DFT results

SbAs3Te6 [P21/m], interstitial C by r2SCAN+rVV10, against HSE06's band edges => depth of the donor charge transition level from the CBM 0.43 eV, deepest defect transition level, from the nearer of the VBM and CBM 0.24 eV
In2ScSe4 [R-3m, no. 166] by rev-vdW-DF2 => net spin moment 0.00 Bohr magnetons per atom
ordered ZrI1.5Cl1.5 [Amm2, no. 38] by r2SCAN+rVV10 => net spin moment 0.00 Bohr magnetons per atom
ZrP [Fm-3m], (100) surface by RPBE => nitrogen adsorption energy calculated with the RPBE functional 0.43 eV
Fe3Mo2Si [P63/mmc, no. 194], (0001) surface by r2SCAN => oxygen adsorption energy calculated with the r²SCAN functional -0.918 eV
Mg3In2Se6 [R-3m] by r2SCAN+rVV10 => heat of formation -1.10 eV per atom
BaLiP [P63/mmc, no. 194] by r2SCAN => heat of formation -1.11 eV per atom
ordered CdTe0.75Se0.25 [Pmm2, no. 25] by r2SCANh => heat of formation -0.65 eV per atom
Hg4Ag5P8Cl5 [C2/m, no. 12] by r2SCAN+rVV10 => density 6.11 g cm⁻³, ΔE vs. competing phases -19 meV/atom, cohesion energy 2.83 eV per atom
KBrF4 [I4/mcm, no. 140] by r2SCAN+U => modulus of rigidity 9 GPa, E 23 GPa
Pt3La2Si [R-3m, no. 166] by r2SCAN => modulus of rigidity 53 GPa, E 141 GPa
Ga2Ca2O5 [Ima2, no. 46], mercury replacing gallium by r2SCAN, against HSE06's band edges => acceptor ionization energy ΔEA from the valence band edge 0.75 eV, deepest defect transition level, from the nearer of the VBM and CBM 0.75 eV
Mg3TeSe2 [Cmc21, no. 36] by r2SCAN+rVV10 => atomic volume 28.3 Å³ per atom
Al20Gd12O47S [P1, no. 1] by r2SCAN => atomic volume 11.3 Å³ per atom
NbTi7N8 [Fm-3m, no. 225], (100) surface by r2SCAN => surface energy γ 1.49 J/m²
CdZn2Te3 [Cc] by HSE06 => heat of formation -0.60 eV per atom
Nb2CdBa3O9 [P-3m1, no. 164] by r2SCAN => r2SCAN-calculated ε_inf 4.62
Zr5HfN6 [C2/m, no. 12] by r2SCAN => density 8.30 g cm⁻³, ΔE vs. competing phases 27 meV/atom, cohesion energy 7.23 eV per atom, electronic density of states at the Fermi level N(EF) 0.31 per eV per atom
ordered CuGaTe1.5S0.5 [C2, no. 5] by HSE06 => hole Fermi surface complexity factor (HSE06) 1.1, HSE06 hole effective mass along the lightest direction 0.42 m₀, HSE06 hole effective mass along the heaviest direction 0.66 m₀, HSE06 minimum direct VB1–VB2 splitting near the VBM 0.02 eV, assured hole Fermi surface complexity factor (HSE06) 1.1, assured m*_DOS,h (HSE06) 0.54 m₀
Al4CO4 [Cmc21, no. 36], (010) surface by r2SCAN+rVV10 => semilocal EA 3.25 eV, ionisation potential from a semi-local functional 7.51 eV
Cu9Pd2La3 [Immm, no. 71] by r2SCAN+rVV10 => compression modulus 102 GPa
TiCu3Zn [Cmcm] by r2SCAN => compression modulus 148 GPa
UPb2O5 [C2/c, no. 15] by DD-RSH-CAM with spin-orbit coupling => computed bandgap energy 3.67 eV
beta-USi2 [P6/mmm, no. 191], (10-11) surface by r2SCAN (remark: on (10−11), next to Si and U) => energy of dissociatively adsorbed H2 with adjacent fragments, using the r²SCAN functional 0.14 eV
Hf2Ba3O7 [I4/mmm, no. 139] by HSE06 with spin-orbit coupling where it matters, over all directions => effective mass of electrons 0.67 m₀
mitrofanovite Pt3Te4 [R-3m], (0001) surface by r2SCAN+rVV10 => surface energy γ 0.32 J/m²
PdCoZr4 [I422, no. 97] by r2SCAN => heat of formation -0.29 eV per atom
CuAs [P63/mmc, no. 194] by r2SCAN => minimum anti-site pair energy 1.14 eV
AgInS2 [P3m1] by r2SCAN => atomic volume 21.7 Å³ per atom; vs experiment: AgInS2 (R-3m): volume 19.76 Å³/atom (diffraction)
ThSi2 [I41/amd, no. 141], (107) surface by r2SCAN => surface energy γ 0.94 J/m²
ScCa15Sr8Sb16 [Cm, no. 8] by HSEsol => largest site-resolved magnetic moment 0.56 μB, μ_0M_s 0.01 T
Pt5ScSi [P4/mmm, no. 123], (112) surface by r2SCAN => work function Φ 5.11 eV